Simulation summary

InLiSn [F-43m] | r²SCAN | intrinsic resistivity at 300 K: 21 micro-ohm cm
RbKCd2P2 [P-3m1] | PBEsol (remark: without LO-TO splitting) | maximum zone-center phonon frequency (no LO-TO splitting): 277 1/cm
Sr3Ti2ZrO9 [P-3m1] | r²SCAN (remark: doubtful) | directionally averaged hole effective mass (harmonic mean): 1.218 mₑ
Al2SeSBr2 [P-1] | DSH | calculated bandgap energy: 5.6 eV
NiPt2Se6 [R-3] | PBEsol+DMFT | largest long-lived d-shell local moment in the paramagnetic state: 0.187 μ_B | largest instantaneous d-shell magnetic moment: 1.099 μ_B | quasiparticle mass enhancement factor m*/mb: 1.147
ZrCu3S4 [P-43m] | r²SCAN (remark: doubtful: the average over energy may be far from the value at the Fermi level itself, and can even change the other way) | density of electronic states g(E) within roughly 0.2 eV on either side of the Fermi level: 1.031 states/eV per atom
SrMgZrPt2 [I-4m2] | r²SCAN | density of electronic states g(E) within roughly 0.2 eV on either side of the Fermi level: 0.727 states/eV per atom | intraband plasma frequency ωp (isotropic average): 3.251 eV | ωp (basal plane): 3.332 eV | ωp ∥ c: 3.081 eV | ⟨ρλ⟩ (orientational average): 17.85 10⁻¹⁶ Ω m² | product of resistivity and electron mean free path in the ab plane: 16.78 10⁻¹⁶ Ω m²
Mo [Im-3m], biaxial ε∥ = +0.8%, (110) plane | r2SCAN+D3(BJ) | cell volume per atom: 16 Å3/atom [expt.: unstrained Mo (Im-3m): volume = 15.58 Å³/atom (diffraction)]
ZnYSn2 [I4/mmm] | PET-OMat-S (machine-learned potential) | incompressibility: 60 GPa
MgTe2 [Pnnm] | HISS+SOC | cell volume per atom: 30 Å3/atom [expt.: MgTe2 (Pa-3): volume = 28.89 Å³/atom (diffraction)]
Pb5C2Ge3 [R3m], external pressure of 4 GPa | r²SCAN (remark: without LO-TO splitting) | maximum zone-center phonon frequency (no LO-TO splitting): 491 1/cm
MoB3 [R-3m], biaxially strained by +2.4% in the (0001) plane, cell otherwise fixed | PBEsol | density of electronic states g(E) within roughly 0.2 eV on either side of the Fermi level: 0.123 states/eV per atom | strain energy: 22.47 meV per atom | avg. in-plane stress (+ = tension): 15.75 GPa
FeN2 [Pnnm] | PBEsol | density of electronic states g(E) within roughly 0.4 eV on either side of the Fermi level: 0.888 states/eV per atom | degree of spin polarisation around EF: -6.89 % | highest spin moment of any atom: 0.051 μ_B
SrGaAlTe4 [P4/nbm] | HSE06 | calculated smallest valence-to-conduction band gap at the same k-point: 1.425 eV | directionally averaged hole effective mass (harmonic mean): 0.281 mₑ | GH: 15.55 GPa | Young's modulus (Voigt–Reuss–Hill average): 38.57 GPa | C11: 37.24 GPa | C12: 17.46 GPa
RhIn2 [Fm-3m] | LDA (VWN) | density of electronic states g(E) within roughly 0.2 eV on either side of the Fermi level: 0.525 states/eV per atom | ⟨vF⟩: 8.313 10⁵ m/s
Ti4TaV3C4 [R3m] | HSE06 | ΔEf: -0.6 eV atom⁻¹
LuAlO3 [R32], using the GaAlO3 cell parameters | r²SCAN | ⟨dNN⟩: 1.861 Å | avg. NN distance at the Lu site (6 neighbors): 2.087 Å
C [Fd-3m] | PET-OMAD-S (machine-learned potential) | aggregate compressional wave velocity VP: 17.21 km/s | aggregate shear-wave velocity VS: 11.51 km/s | θD from elastic constants: 2108 K [expt.: longitudinal speed of sound = 18000 m/s, or 18 km/s (diamond, average value), transverse speed of sound = 12.35 km/s (295 K, Voigt-Reuss-Hill average of measured elastic constants), Debye temperature = 2230 K (compiled low-temperature limit)]
Sn5GeSi3C3 [Cm] | PBEsol (remark: doubtful: it relaxed to a cell whose proportions differ from the given one's by over 8%) | density of electronic states g(E) within roughly 0.4 eV on either side of the Fermi level: 0.136 states/eV per atom | GH: 45.51 GPa | Young's modulus (Voigt–Reuss–Hill average): 115.6 GPa | maximum zone-centre vibrational frequency of the computational cell: 574.6 1/cm | mixing enthalpy with respect to R3m Ge2SiC and R3m Sn2SiC: -40.24 meV per atom | ν_VRH: 0.270
ordered Mg0.5Zn0.5O [I41/amd] | HSEsol | calculated smallest valence-to-conduction band gap at the same k-point: 5.067 eV [expt.: Mg0.5Zn0.5O (alloy, P63mc): band gap = 4.5 eV (film)]
TaMoVCrC2 [P4mm] | HSE06 | cell volume per atom: 11 Å3/atom
BaIrGa2 [R-3m] | HSE12s | calculated bandgap energy: 0.0 eV
YSeF [P-6m2] | rVV10 | maximum zone-centre vibrational frequency of the computational cell: 351.2 1/cm
ordered Ge0.375Si0.625 [R3m], +1.6% strain along [0001], no Poisson relaxation | HSE12s | calculated smallest valence-to-conduction band gap at the same k-point: 1.545 eV | strain energy: 3.236 meV per atom | applied uniaxial stress (σ > 0 for tension): 3.050 GPa
NiAuTe [F-43m] | r²SCAN | volumetric mass density: 11.16 g/cm3 | ⟨dNN⟩: 2.646 Å | lattice parameter a: 6.110 Å | avg. NN distance at the Au site (4 neighbors): 2.646 Å
LaIrSn3 [I4mm] | PBEsol (remark: without LO-TO splitting) | maximum zone-center phonon frequency (no LO-TO splitting): 222 1/cm
B11 TiAu [P4/nmm] | PBEsol | cell volume per atom: 16 Å3/atom [expt.: TiAu (Pm-3m): volume = 17.23 Å³/atom (diffraction)]
MgY2F8 [C2/m], -1.5% strain applied along the [010] axis | LDA | cell volume per atom: 12 Å3/atom
Ca2PbBr6 [C2/m], +2.4% biaxial strain in the (001) plane | rVV10 (remark: without LO-TO splitting) | maximum zone-center phonon frequency (no LO-TO splitting): 216 1/cm
Cd3STe2 [P63mc] | Stillinger-Weber (force field) | cell volume per atom: 31 Å3/atom
LaAlB2O6 [R-3] | AM05 | ΔEf: -2.9 eV atom⁻¹
Ba2AgAuO4 [C2/m], [100]–[001] shear strain: +3.38% | PET-OMAD-S (machine-learned potential) | strain energy: 2.201 meV per atom | shearing stress (τ): 1.203 GPa